First-principles data

| Formula | Symmetry | System | lab value | Functional | Remark | Result |
|---|---|---|---|---|---|---|
| 3C-SiC | F$\bar{4}$3m | - | formation enthalpy = -62.7 kJ/mol (3C, 298 K) | DFT (PBE) | doubtful: it includes the strain energy of another functional's geometry | heat of formation -0.27 eV/atom |
| Mo$_{2}$SSe$_{3}$ | - | two-dimensional structure, uniaxial strain of +0.8% parallel to the shortest primitive vector | - | DFT (PBEsol) | - | lateral strain ε$_{lat}$ (in-plane) -0.177 % |
| TeMoO$_{6}$ | P4/mbm | at p = 5 GPa | - | DFT (PBEsol) | - | calculated minimum direct energy gap 0.481 eV |
| CeYCo$_{6}$B$_{4}$ | P6/mmm | -1.5% (0001) biaxial strain | - | r2SCAN meta-GGA | - | average volume per atom 10.6 Å³/atom |
| WTe$_{2}$ | - | two-dimensional structure | - | DFT-LDA | - | average two-dimensional elastic modulus E$_{2D}$ 99.49 N/m |
| HfTi$_{4}$N$_{5}$ | Immm | at p = 8 GPa | - | SevenNet-l3i5 (machine-learned potential) | - | average volume per atom 9.8 Å³/atom |
| CdSn$_{2}$CuO$_{4}$ | P4mm | at p = 2 GPa | - | rev-vdW-DF2 | doubtful | average DOS within approximately ±0.2 eV of the Fermi level 0.132 states/eV per atom |
| Si$_{2}$GeSn | P3m1 | - | - | DFT (PBEsol) | - | average volume per atom 24.1 Å³/atom |
| TiTaGe$_{2}$ | Pmm2 | +1% (100) biaxial strain | - | SCAN | - | average DOS within approximately ±0.2 eV of the Fermi level 0.411 states/eV per atom; mean Fermi velocity ⟨v$_{F}$⟩ 6.278 10⁵ m/s |
| HfSSe | P3m1 | - | - | PBE+D3(BJ) | - | average volume per atom 22.9 Å³/atom |
| PdFe | P4/mmm | on the lattice of NiFe | unstrained PdFe (alloy, Fm-3m): ordered moment = 2.85 μB (for Fe) | PW91 | - | average DOS within approximately ±0.2 eV of the Fermi level 0.549 states/eV per atom; mean Fermi velocity ⟨v$_{F}$⟩ 5.249 10⁵ m/s; spin polarisation of the electronic states near the Fermi level -29.52 %; maximum local spin moment 2.632 Bohr magnetons |
| thiogallate-type CdAl$_{2}$Se$_{4}$ | - | +2.4% (001) biaxial strain | - | DFT (PBEsol) | - | static dielectric constant ε$_{0}$ 9.4 |
| NaNiSe2 | C2/c | - | - | LAK | doubtful: it includes the strain energy of another functional's geometry | heat of formation -0.48 eV/atom |
| WTiSi$_{2}$ | P$\bar{6}$m2 | - | - | r2SCAN meta-GGA | - | average DOS within approximately ±0.2 eV of the Fermi level 0.439 states/eV per atom; mean Fermi velocity ⟨v$_{F}$⟩ 4.639 10⁵ m/s |
| Ag$_{2}$Cd | Immm | -1.2% (001) biaxial strain | - | DFT (PBE) | - | longest Cd–neighbour distance in the first coordination sphere 3.018 Å; lattice strain perpendicular to the (001) planes 1.384 % |
| Ta$_{2}$O$_{5}$ | Pbam | ε$_{biax}$ = -3% in the (001) plane, all other strains zero | - | DFT (PBEsol) | - | E(ε) − E(0) 8.934 meV per atom; ⟨σ$_{∥}$⟩ (tension positive) -2.619 GPa |
| TaVO5 | Pm | at 3 GPa | - | optB88-vdW | - | calculated minimum direct energy gap 1.331 eV |
| GeSi$_{2}$O$_{6}$ | C2 | +1.6% strain applied along the [100] axis | - | DFT (PBEsol) | - | calculated minimum direct energy gap 4.822 eV |
| K$_{2}$Fe$_{2}$Ta$_{4}$O$_{13}$ | C2/m | - | - | r2SCAN meta-GGA | - | maximum local spin moment 3.640 Bohr magnetons |
| ordered In0.5Al0.5GaO3 | R3 | uniaxially strained by +1% along [1-100] | - | PET-MAD-S 1.6+D3(BJ) (machine-learned potential) | - | E(ε) − E(0) 0.840 meV per atom; uniaxial stress σ (positive in tension) 2.726 GPa |
| CdMgSTe | R3m | +2% (10$\bar{1}$0) biaxial strain | - | DFT (PBE) | doubtful | static dielectric constant ε$_{0}$ 10.1 |
| NaNbO$_{3}$ | R3m | ε$_{biax}$ = +1.5% in the (0001) plane, all other strains zero | unstrained NaNbO3 (Pbcm): band gap = 3.4 eV (approximate typical value) | GW (G0W0@PBE) | - | calculated electronic band gap 4.03 eV |
| NaLaRu$_{2}$O$_{6}$ | Fm$\bar{3}$m | - | - | DFT (PBE) | - | average DOS within approximately ±0.2 eV of the Fermi level 0.529 states/eV per atom; spin polarisation of the electronic states near the Fermi level 5.58 %; maximum local spin moment 1.097 Bohr magnetons |
| Ga$_{2}$NP | P3m1 | - | - | DFT (PBEsol) | - | heat of formation -0.23 eV/atom |
| BaCaTi$_{2}$O$_{6}$ | Fm$\bar{3}$m | - | - | DFT (PBEsol) | - | crystallographic density D$_{x}$ 5.089 g/cm³; mean nearest-neighbor separation 2.122 Å; lattice parameter along the a axis 7.840 Å; average distance from the Ca site to its 12 nearest neighbors 2.772 Å |
| silver cobalt zirconium fluoride AgCoZr2F11 | P-1 | - | - | PBE+U | - | heat of formation -3.38 eV/atom |
| MoNbTe$_{4}$ | P$\bar{6}$m2 | - | - | DFT-LDA | - | average DOS within approximately ±0.2 eV of the Fermi level 0.580 states/eV per atom |
| cubic ZrO2 | Fm-3m | - | electronic permittivity = 4.8 (cubic), refractive index = 2.15 (cubic, probably yttria-stabilised); ZrO2 (baddeleyite, P21/c): size of the birefringence = 0.07 (greatest minus least index) | DFT (PBE) | - | frequency of the lowest Γ-point optical mode (negative values denote imaginary frequencies) 219.9 cm⁻¹; mean electronic dielectric constant ε$_{∞}$ 5.806; n$_{∞}$ (orientational average) 2.410; n$_{e}$ − n$_{o}$ 0.000 |
| Hf$_{3}$Ti$_{4}$N$_{7}$ | Immm | under +2.4% shear between [100] and [010] | - | DFT (PBE) | - | average DOS within approximately ±0.4 eV of the Fermi level 0.389 states/eV per atom; E(ε) − E(0) 2.780 meV per atom; shear stress 3.502 GPa |
| Ti$_{3}$NiSi$_{4}$ | Pm | - | - | rSCAN | doubtful: it includes the strain energy of another functional's geometry | heat of formation -0.54 eV/atom |
| Ti$_{3}$Pd$_{4}$NiSi$_{8}$ | Pm | -1.5% [100] uniaxial strain, lateral dimensions fixed | - | PET-OMat-S (machine-learned potential) | - | E(ε) − E(0) 2.463 meV per atom; uniaxial stress σ (positive in tension) -3.679 GPa |
| LuGa$_{2}$AlO$_{6}$ | R3 | - | - | MACE-MPA-0 (machine-learned potential) | - | C$_{44}$ 75.77 GPa; ν$_{H}$ 0.315; longitudinal acoustic velocity (polycrystalline average) 6.456 km s⁻¹; polycrystalline shear wave velocity 3.354 km s⁻¹; Debye temperature derived from elastic moduli 509.9 K |